{"formula": "Al5B2P2As5", "sg": "R3m", "case": "+3% biaxial strain in the (0001) plane, other dimensions held", "xc": "SCAN", "computed energy gap [eV]": 0.6}
{"formula": "Rb3AsS4", "sg": "I-43m", "xc": "AM05", "computed energy gap [eV]": 2.2}
{"formula": "Rb2PbTe2", "sg": "Ibam", "xc": "HSE06", "computed energy gap [eV]": 1.9}
{"formula": "C16H10HgN4S4", "sg": "C2", "xc": "r2SCAN+D3(BJ)", "computed energy gap [eV]": 2.7}
{"formula": "MgZn7S4Se4", "sg": "P3m1", "xc": "PBEsol+D3(BJ)", "computed energy gap [eV]": 1.4}
{"formula": "ordered Ba0.5Ca0.5Mg2P2", "sg": "Cmmm", "xc": "HSE06", "computed energy gap [eV]": 1.2}
{"formula": "TiPdCuIn", "sg": "F-43m", "xc": "PBEsol+DMFT", "computed energy gap [eV]": 0.0}
{"formula": "Ag3AsO4", "sg": "P-43n", "case": "at 4 GPa", "xc": "PBEsol", "computed energy gap [eV]": 0.0, "experimental value": "Ag3AsO4 (P-43n) at ambient pressure: band gap 1.55 eV (powder, diffuse reflectance)"}